First-principles data

| Formula | Symmetry | Case | Method | Result | experiment |
|---|---|---|---|---|---|
| tantala | No. 65 | uniaxially strained by +3% along [001] | HSE06@PBE | theoretical smallest direct gap 4.207 eV | unstrained Ta2O5 (Amm2): band gap 4.0 eV (powder, diffuse reflectance) |
| HfZr2TiO8 | No. 121 | uniaxially strained by +1.6% along [001] | DFT (PBE) | mean transverse strain -0.257 % | - |
| zirconium diselenide | - | two-dimensional crystal | DFT (r2SCAN) | theoretical band gap 0.90 eV | - |
| zinc-blende ScN | F-43m | - | PBE0 | theoretical smallest direct gap 4.378 eV | ScN (rock-salt, Fm-3m): smallest direct gap 2.1 eV |